| crystal | symmetry | case | observed | functional | remark | result |
|---|---|---|---|---|---|---|
| C1 Dy1 Rh3 | Pm-3m, cubic | - | - | hybrid DFT (HSE06) | - | maximum atom-resolved spin moment 5.114 μB |
| bct Sn | I4/mmm, tetragonal | - | volume 29.51 Å³/atom (diffraction) | DFT (PBEsol) | - | average volume per atom 26.1 Å3/atom |
| Cu2CdSnTe4 | I-42m | at 1.5 GPa | - | DFT-LDA | - | average volume per atom 28.3 Å3/atom |
| Al1 Co1 Nb1 | Amm2, orthorhombic | uniaxial strain ε = +0.5% along [010] | - | DFT (PBEsol) | - | average volume per atom 13.7 Å3/atom |
| Fe2 Mn1 Pd4 Pt5 | Pmm2, orthorhombic | +2% strain along the [010] axis, no transverse cell relaxation | - | DFT (r2SCAN) | - | density of states within about 0.4 eV of the Fermi energy 0.668 states/eV per atom; spin polarization near the Fermi level -20.49 %; maximum atom-resolved spin moment 4.052 μB |
| Cs2 F6 Si1 | Fm-3m, cubic | - | formation enthalpy -2801 kJ/mol (298 K) | PBE+D3 | - | formation energy from the elements -3.32 eV atom⁻¹ |
| Hf1 Nb1 O4 | P-4m2, tetragonal | uniaxial strain ε = +2% along [001] | - | DFT (PBE) | - | density of states within about 0.2 eV of the Fermi energy 0.653 states/eV per atom |
| Br1 Cl1 Cs2 | P4/mmm, tetragonal | ε_biax = +3.6% in the (001) plane | - | DFT-LDA | - | strain energy 12.73 meV atom⁻¹; average in-plane normal stress (+ tensile, − compressive) 1.602 GPa |
| As3 Hg6 P1 | R-3m, rhombohedral | - | - | DFT (PBE) | - | formation energy from the elements 0.23 eV atom⁻¹ |
| rock-salt SrSe | - | +2.4% strain along the [001] axis, no transverse cell relaxation | - | revPBE | doubtful | electron band mass 0.40 m₀ |
| Mo1 S1 Se1 | P-6m2, hexagonal | ε_biax = -0.75% in the (0001) plane | - | PET-OMat-S+D3(BJ) (machine-learned potential) | - | average volume per atom 18.3 Å3/atom |
| Fe1 Hf2 Na1 O6 | Amm2, orthorhombic | - | - | DFT (r2SCAN) | not the ground state | density 6.462 g/cm3; mean nearest-neighbor separation 2.011 Å; lattice parameter a 8.061 Å; unit-cell parameter b 5.594 Å; avg. NN distance at the Na site (20 neighbors) 3.286 Å |
| Li4Ti3Mn5O16 | Cm | - | - | PBE+U | - | total magnetic moment per atom 0.68 Bohr magnetons per atom |
| alpha-NaN3 | - | at a pressure of 1.5 GPa | - | rev-vdW-DF2 | - | electron band mass 1.06 m₀ |
| Mo2SeTe3 | P3m1 | +1.5% biaxial strain in the (0001) plane, other dimensions held | - | PBE+D3(BJ) | - | mean nearest-neighbor separation 2.668 Å; minimum first-shell coordination distance d_min of Se 2.566 Å; maximum distance from Se to its first-shell neighbors 2.566 Å |
| Al1 As3 Ga2 | P3m1, trigonal | constrained to the In2AlAs3 lattice | - | HSE03 | - | theoretical E_gap 0.45 eV |
| Hf1 Ni2 Si4 Zr1 | Pm, monoclinic | - | - | DFT (PBEsol) | - | average volume per atom 13.9 Å3/atom |
| Ca1 H2 | Fm-3m, cubic | at a pressure of 1.5 GPa | - | DFT (PBEsol) | without LO-TO splitting | highest Γ-point phonon frequency 966 cm-1 |
| Li2 Mg1 | Fd-3m, cubic | - | - | DFT (PBEsol) | - | formation energy from the elements -0.01 eV atom⁻¹ |
| GaInAlN3 | P4mm | - | - | PET-OMat-S (machine-learned potential) | - | average volume per atom 11.3 Å3/atom |
| Sn2Pt2S4Te3Se | - | sheet, +1.5% uniaxial strain along a shortest lattice vector | - | MACE-MPA-0 (machine-learned potential) | - | strain energy 1.598 meV atom⁻¹; uniaxial stress as force per unit width (positive for tension) 0.833 N/m |
| Ru4 Si3 Sn1 | R3, rhombohedral | - | - | B3PW91 | doubtful: the step to a band edge, which was taken from another method's bands, may not hold here | theoretical E_g (direct) 1.055 eV |
| Hf1 O6 Sr2 Ti1 | P4/mmm, tetragonal | +1% strain along the [100] axis, no transverse cell relaxation | - | DFT (r2SCAN) | doubtful | reciprocal of the direction-averaged inverse hole effective mass 1.252 m₀ |
| InGaAl2Se6 | Pm | +3% shear strain between [001] and [010] | - | DFT (PBEsol) | - | electron band mass 0.19 m₀ |
| Al1 Ga1 N2 | P3m1, trigonal | - | Al0.5Ga0.5N (alloy, P63mc): electronic permittivity 4.4 (film, in the basal plane, infrared ellipsometry) | DFT (PBE) | - | lowest Γ-point phonon frequency excluding acoustic modes (imaginary reported as negative) 182.8 cm-1; relative permittivity ε_r (electronic contribution, averaged over directions) 5.159; static refractive index n(0) averaged over directions 2.271; linear birefringence (e-ray index minus o-ray index) 0.037 |
| S1 Zn1 | P63/mmc, hexagonal | - | S1 Zn1 (sphalerite, F-43m): formation enthalpy -206 kJ/mol, or -1.068 eV/atom (298 K) | WC | doubtful: it includes the strain energy of another functional's geometry | formation energy from the elements -0.53 eV atom⁻¹ |
| Fe1 Na1 O6 Sn2 | C2/c, monoclinic | ε_biax = -1.6% in the (001) plane | - | DFT (r2SCAN) | not the ground state | lattice parameter a 11.33 Å; unit-cell parameter b 8.841 Å; cell parameter along the c axis 5.852 Å; density 5.015 g/cm3; mean nearest-neighbor separation 2.010 Å; minimum first-shell coordination distance d_min of Fe 2.008 Å |
| Al1 In1 N4 Sc2 | R3m, rhombohedral | ε_biax = +1% in the (0001) plane | - | DFT (PBEsol) | - | electron band mass 0.44 m₀ |
| Sb2 Se2 Te1 | - | 2D sheet, +1.5% equibiaxial in-plane strain | - | DFT (PBE) | - | electron affinity (EA) 4.97 eV |
| Ge1 O4 Si1 | Cc, monoclinic | under biaxial strain of +1.6% in the (001) plane, other dimensions fixed | - | DFT (PBEsol) | doubtful | reciprocal of the direction-averaged inverse hole effective mass 3.492 m₀ |
| wurtzite InP | P63mc, hexagonal | uniaxial strain ε = +2% along [0001] | InP (P63mc): a = 4.142, c = 6.801 Å (nanostructure, X-ray diffraction); unstrained InP (cubic, F-43m): density 4.79 g/cm³ | DFT (r2SCAN) | - | lattice parameter a 4.152 Å; cell parameter along the c axis 6.982 Å; density 4.645 g/cm3; mean nearest-neighbor separation 2.561 Å; minimum first-shell coordination distance d_min of In 2.561 Å; maximum distance from In to its first-shell neighbors 2.590 Å |
| YAlO3 | R-3c | - | - | rev-vdW-DF2 | - | theoretical E_gap 5.14 eV |